formula, space group, case, expt., theory, remark, result
IrMo3Pt2 (001) surface, P2/m, thickness t = 13.3 Å, -, GGA-PBEsol, -, γ_surf 2.63 J/m^2
Ga5P2Sb3, R3m, "(11-20) surface, 8.3 Å film", "GaP0.40Sb0.60 (alloy, zinc blende, F-43m): band gap = 1.04 eV (film, 300 K, spectroscopic ellipsometry)", HSE, -, theoretical smallest direct gap 1.735 eV
Ir2Sn3 (100) surface, C2/c, thickness t = 9.9 Å, -, r²SCAN, -, average nearest-neighbor distance 2.590 angstrom; z_max − z_min of the slab's atomic positions 8.410 angstrom; minimum atomic pair distance r_min 2.580 angstrom
Au8In3La3, C2/m, "neutral antisite In on the La sublattice (18-fold site), 28-atom cell, chemical potentials of the pure elements", -, PET-OMat-S (machine-learned potential), -, ΔE_f 2.23 eV
AlGe2InSr, P3m1, "Sn incorporated on the Al sublattice, 1 out of 9", -, r²SCAN, -, DOS within ~0.4 eV of E_F 0.126 states/eV per atom
Ag4AlCo2Cu, P4mm, -, -, MACE-MPA-0 (machine-learned potential), doubtful: the cell and its end members may not have kept one structure, mixing energy relative to Co2Cu5Al and Co2Ag5Al in the Pmm2 structure 45.99 meV per atom
SnGeSi3, R-3m, "Sb substituting for Sn, 1 in 6", -, DFT-LDA, -, theoretical highest occupied to lowest unoccupied eigenvalue gap 0.000 eV
δ1-molybdenum mononitride, -, "Na incorporated on the Mo sublattice, 1 out of 27", -, r2SCAN+D3(BJ)-ATM, -, DOS within ~0.4 eV of E_F 0.497 states/eV per atom
Ba2GaInO5, Cm, -, -, WC, -, directionally averaged hole effective mass (harmonic mean) 3.040 m_e
AgGeInS4, I-4, -, -, TASK, -, theoretical widest DOS gap near the Fermi level E_F 2.779 eV; theoretical highest occupied to lowest unoccupied eigenvalue gap 2.779 eV
Ag4AuCuN2Te8, P-4, -, -, r2SCAN+SOC, doubtful: the cell and its end members may not have kept one structure, mixing energy relative to Ag2CuNTe4 and Ag2AuNTe4 in the P-421m structure 0.520 meV per atom
AsFePtSbZr2, Cc, -, -, HSE, -, theoretical energy band gap 1.62 eV
KICl2 (potassium dichloroiodate), C2/c, "neutral I vacancy, 32-atom simulation cell", -, HSE, doubtful, total magnetic moment per cell 1 μB
HfS2Te2Zr, C2/m, "2D sheet, 3 layers thick", -, MS-PBEl, -, DOS within ~0.2 eV of E_F 0.133 states/eV per atom
Pb4SSe2Te (11-20) surface, R3m, thickness t = 6.5 Å, -, HSE03, -, EA 3.83 eV
C3W4, R-3m, -, -, r²SCAN, -, a 3.022 angstrom; c 29.91 angstrom; ρ 16.24 g/cm3; average nearest-neighbor distance 2.133 angstrom; minimum atomic pair distance r_min 2.125 angstrom
Bi4InSe7, P-3m1, -, -, r2SCAN+D3(BJ), "doubtful: the average over energy may be far from the value at the Fermi level itself, and can even change the other way", DOS within ~0.4 eV of E_F 0.234 states/eV per atom
Ge8Si5Sn3, R3m, "neutral Ge vacancy (site 8 of 8), 48-atom simulation cell", -, r²SCAN, -, DOS within ~0.4 eV of E_F 0.132 states/eV per atom
Ra2Sn (311) surface, Fm-3m, thickness t = 10.2 Å, -, SCAN+rVV10, -, work function φ 2.43 eV
Cu6GaZn, P-6m2, -, -, r²SCAN, -, a 5.143 angstrom; c 4.191 angstrom
AlCoFe4, -, "slab model of the (110) surface, roughly 8 Å in thickness, outermost Al sites occupied by In", -, HSE, -, DOS within ~0.2 eV of E_F 0.340 states/eV per atom; spin polarization near E_F -32.99 %; highest spin moment of any atom 3.186 μB
AlBa3O, Pm-3m, -, -, PBEsol+D3, -, ΔE_f -1.12 eV per atom
Ca2InZn7, P-4m2, -, -, GGA-PBEsol, -, bulk modulus B_0 61 GPa
BaBiNiO6Sr, I-4m2, -, -, PET-OMAD-S (machine-learned potential), -, mixing energy relative to Ba2NiBiO6 and Sr2NiBiO6 in the Fm-3m structure 5.470 meV per atom